α-Si3N4
functional: PBE+D3(BJ)
calculated energy gap: 4.72 eV
experiment: optical gap = 5.6 eV (powder, diffuse reflectance edge)

AlTaO4 (space group P2/c)
functional: GW (G₀W₀@PBE)
calculated energy gap: 5.41 eV

WCoGe (space group P-62m)
functional: PET-OMat-S (machine-learned potential)
elastic stiffness coefficient c44: 107.0 GPa
ν_VRH: 0.318
longitudinal acoustic velocity (polycrystalline average): 5.228 km s⁻¹
transverse acoustic velocity vT in polycrystalline form: 2.700 km s⁻¹
θD from the mean sound velocity: 377.8 K

YAl3N4 (space group C2/m)
functional: DFT-PBE
hole effective mass (harmonic mean over directions): 0.528 m_e